Task: estimate the DFT (PBEsol) result for V3Cr5 (P4/mmm, no. 123) (remark: without LO-TO splitting).
Answer: highest Γ-point phonon frequency 350 cm⁻¹

Task: estimate the MACE-MPA-0 (machine-learned potential) result for Zr2TaCN (C2, no. 5) (remark: without LO-TO splitting).
Answer: highest Γ-point phonon frequency 552 cm⁻¹

Q: What does DFT (r2SCAN) give for Rb3K3TeS2Se3 (R3, no. 146) (ε_[1-100] = +1.5%, uniaxial) (remark: without LO-TO splitting)?
A: The highest Γ-point phonon frequency is 359 cm⁻¹.

Task: estimate the CHGNet 0.3.0 (machine-learned potential) result for Ca2Co3Au (R-3m, no. 166) (under biaxial strain of -1% in the (10-10) plane) (remark: without LO-TO splitting).
Answer: highest Γ-point phonon frequency 210 cm⁻¹

As measured, InP (F-43m) has a highest zone-centre phonon of 304 cm⁻¹ (at room temperature, by Raman scattering, on a single crystal).
Q: What does BLYP give for InP (P42/mnm, no. 136) (remark: without LO-TO splitting)?
A: The highest Γ-point phonon frequency is 309 cm⁻¹.

Q: What does hybrid DFT (HSE06) give for Cs3TaS2Se2 (Fmm2, no. 42) (+2% biaxial strain parallel to (001), zero out-of-plane strain) (remark: without LO-TO splitting)?
A: The highest Γ-point phonon frequency is 435 cm⁻¹.

Q: What does DFT (PBEsol) give for ordered PbCdS1.5Se0.5 (R-3m, no. 166) (strained +1.2% in shear between [1-100] and [0001]) (remark: without LO-TO splitting)?
A: The highest Γ-point phonon frequency is 243 cm⁻¹.

Q: What does optB88-vdW give for ordered Hf0.5Ti0.5Te2 (P2/m, no. 10) (P = 6 GPa) (remark: without LO-TO splitting)?
A: The highest Γ-point phonon frequency is 260 cm⁻¹.

Task: estimate the PET-OMAD-S (machine-learned potential) result for ordered Sc0.5Ga0.5N (P2/m, no. 10) (under biaxial strain of +2.4% in the (100) plane) (remark: without LO-TO splitting).
Answer: highest Γ-point phonon frequency 688 cm⁻¹

Q: What does MACE-MPA-0 (machine-learned potential) give for NaFeSe2 (I-4m2, no. 119) (remark: not the ground state; without LO-TO splitting)?
A: The highest Γ-point phonon frequency is 206 cm⁻¹.

Experiment gives AlN (F-43m) a highest zone-centre phonon of 646 cm⁻¹ (film, infrared spectroscopic ellipsometry).
Task: estimate the r2SCAN+D3(BJ)-ATM result for B1 AlN (under biaxial strain of -3.6% in the (001) plane) (remark: without LO-TO splitting).
Answer: highest Γ-point phonon frequency 628 cm⁻¹

Task: estimate the DFT (PBEsol) result for Ba3MgO4 (Cmmm, no. 65) (remark: without LO-TO splitting).
Answer: highest Γ-point phonon frequency 453 cm⁻¹

Task: estimate the hybrid DFT (HSE06) result for Zr3ScAg4 (I4mm, no. 107) (remark: without LO-TO splitting).
Answer: highest Γ-point phonon frequency 237 cm⁻¹

Task: estimate the DFT (PBEsol) result for Hf4CuN2S (P-6m2) (remark: without LO-TO splitting).
Answer: highest Γ-point phonon frequency 524 cm⁻¹

Task: estimate the hybrid DFT (HSE06) result for TiNbCr4 (F-43m, no. 216) (remark: without LO-TO splitting).
Answer: highest Γ-point phonon frequency 422 cm⁻¹

Task: estimate the DFT (r2SCAN) result for Ba10CaLa (I4/mmm, no. 139) (under biaxial strain of -2% in the (100) plane) (remark: without LO-TO splitting).
Answer: highest Γ-point phonon frequency 113 cm⁻¹